| Compound | Symmetry | experiment | Method | Remark | Volume [Å^3/atom] |
|---|---|---|---|---|---|
| Ba3HfZr2As6 | C2/m | - | r²SCAN | - | 27 |
| AlNi | #12 | AlNi (Pm-3m): volume = 11.96 Å³/atom (diffraction) | MEAM (force field) | doubtful: it relaxed to a cell whose proportions differ from the given one's by over 8% | 13 |